Calculated properties

| compound | space group | system | experiment | theory | remark | result |
|---|---|---|---|---|---|---|
| Fe<sub>2</sub>Co<sub>4</sub>AlSi | P4/nmm, #129 | fixed Fe<sub>2</sub>Co<sub>4</sub>AlGa cell | - | r2SCAN meta-GGA | - | mean distance to the closest neighbouring atom 2.436 angstrom; mean distance d<sub>avg</sub> of the 8 nearest atoms from the Si site 2.431 angstrom |
| W<sub>6</sub>CoPtNi<sub>4</sub> | Amm2, #38 | -4.5% (100) biaxial strain, out-of-plane dimension fixed | - | r2SCAN meta-GGA | - | DOS within ~0.4 eV of E<sub>F</sub> 0.698 states/eV per atom; elastic strain energy 136.5 meV/atom; average of the two in-plane principal stresses (tension taken as positive) -40.47 GPa |
| Ta<sub>8</sub>NbV<sub>5</sub> | Pm, #6 | ε_[100] = -2%, uniaxial | - | DFT (PBEsol) | - | DOS within ~0.4 eV of E<sub>F</sub> 1.443 states/eV per atom; elastic strain energy 2.663 meV/atom; σ (uniaxial, tension positive) -2.593 GPa |
| Y<sub>2</sub>Pt<sub>4</sub>ZnGa<sub>3</sub> | P-4m2, #115 | -3.6% uniaxial deformation along [110], cell otherwise fixed | - | DFT-LDA | - | calculated E<sub>g</sub> 0.00 eV |
| HfZrSnSe<sub>6</sub> | P3m1, #156 | at 1.5 GPa | - | DFT (PBEsol) | - | dilatation ΔV/V -2.688 % |
| Cd<sub>3</sub>STe<sub>2</sub> | Imm2, #44 | - | - | LAK | - | cell volume per atom 33.6 Å^3/atom |
| Co<sub>3</sub>GeSi | Cmcm, #63 | - | - | LDA (VWN) | - | DOS within ~0.2 eV of E<sub>F</sub> 0.817 states/eV per atom; near-E<sub>F</sub> spin polarization -13.68 %; maximum local spin moment 0.424 μ_B |
| Ca2Hf2S3O3 | Fmm2 | - | - | DFT-LDA | doubtful: it includes the strain energy of another functional's geometry | heat of formation -2.88 eV per atom |
| ReSTe | F-43m | - | volume = 21.11 Å³/atom (296 K, diffraction) | r2SCAN meta-GGA | - | cell volume per atom 21.7 Å^3/atom |
| LaNiSn<sub>2</sub> | Cmcm, #63 | ε<sub>biax</sub> = -0.8% in the (001) plane | - | PET-OMat-S (machine-learned potential) | - | cell volume per atom 23.6 Å^3/atom |
| Ag<sub>12</sub>Sn<sub>3</sub>Sb | Fmm2, #42 | - | - | PET-MAD-S 1.6 (machine-learned potential) | - | heat of formation 0.03 eV per atom |
| Pb<sub>3</sub>CdSe<sub>4</sub> | Amm2, #38 | at 1 GPa | - | r2SCAN+rVV10 | - | longest Se–neighbour distance in the first coordination sphere 3.139 angstrom; dilatation ΔV/V -2.600 % |
| Hf<sub>2</sub>MoSe<sub>6</sub> | C2/m, #12 | - | - | HSE06 hybrid DFT | doubtful: it includes the strain energy of another functional's geometry | heat of formation -1.13 eV per atom |
| GaAlPAs | P3m1, #156 | ε<sub>biax</sub> = +1.5% in the (0001) plane | - | DFT (PBEsol) | - | strain along the (0001) plane normal -0.646 % |
| VAu2 | Cmcm | -1% biaxial strain in the (001) plane | - | HSE06 hybrid DFT | - | calculated E<sub>g</sub> 0.00 eV |
| CdZn<sub>5</sub>Se<sub>4</sub>Te<sub>2</sub> | P31m, #157 | ε<sub>biax</sub> = +0.8% in the (0001) plane | - | r2SCAN meta-GGA | - | calculated min. direct gap 1.429 eV |
| TiNiSi3 | Cmmm | - | - | PET-OMat-S (machine-learned potential) | - | heat of formation -0.42 eV per atom |
| AgNi<sub>2</sub>VS<sub>4</sub> | P-42m, #111 | ε<sub>biax</sub> = -1% in the (001) plane | - | v2-sregTM | - | total magnetic moment per atom 0.24 μB per atom |
| Ba<sub>2</sub>ZrTaO<sub>6</sub> | Fm-3m, #225 | - | - | SevenNet-l3i5 (machine-learned potential) | - | Hill shear modulus 72.55 GPa; E<sub>VRH</sub> 188.4 GPa; elastic stiffness constant C<sub>11</sub> 286.2 GPa; elastic stiffness constant C<sub>12</sub> 90.39 GPa; elastic stiffness constant C<sub>44</sub> 59.27 GPa; Poisson's ratio (Voigt–Reuss–Hill average) 0.298 |
| CaPd<sub>6</sub>Bi | Amm2, #38 | - | - | r2SCAN meta-GGA | - | cell volume per atom 17.1 Å^3/atom |
| Ta<sub>7</sub>Mo | I4/mmm, #139 | ε<sub>biax</sub> = +1% in the (001) plane | - | TM | doubtful | elastic strain energy 2.495 meV/atom |
| gamma-molybdenum monocarbide | P-6m2, #187 | ε<sub>biax</sub> = -0.75% in the (0001) plane | - | PET-OMAD-S (machine-learned potential) | - | elastic strain energy 2.303 meV/atom; average of the two in-plane principal stresses (tension taken as positive) -4.899 GPa |
| Hf<sub>3</sub>TaFe<sub>4</sub> | P4/mmm, #123 | - | - | DFT (PBEsol) | - | length of lattice vector a 3.073 angstrom; unit cell dimension c 12.32 angstrom; crystal density 13.41 g/cc; mean distance to the closest neighbouring atom 2.648 angstrom |
| BeCaO<sub>2</sub> | I-42d, #122 | ε<sub>biax</sub> = +1% in the (001) plane | - | DFT (PBEsol) | - | median optical transition energy 9.138 eV; elastic strain energy 1.474 meV/atom; average of the two in-plane principal stresses (tension taken as positive) 2.484 GPa |